DFT results

monoclinic Hf2TiTaO8 [C2/m, monoclinic] / MGGAC / largest local spin magnetic moment μ_spin 0.872 μ_B
tetragonal Ba2MnMoO6 [I4/m, tetragonal], in the Sr2MnMoO6 lattice / HSE06 (remark: doubtful) / largest local spin magnetic moment μ_spin 2.487 μ_B; vs lab value: unstrained Ba2MnMoO6 (Fm-3m): ordered moment 3.87 μB (for Mn, 1.5 K, neutron powder diffraction)
Sr3MgFe2O9 [P-3m1], -4.5% biaxial strain in the (0001) plane / PBEsol+SOC / largest local spin magnetic moment μ_spin 2.147 μ_B / maximum absolute site-resolved orbital moment m_orb 0.002 μ_B
cubic manganese fluorotitanate [Fm-3m, cubic], biaxially strained by -1% in the (111) plane / DD-r2SCANH / largest local spin magnetic moment μ_spin 4.680 μ_B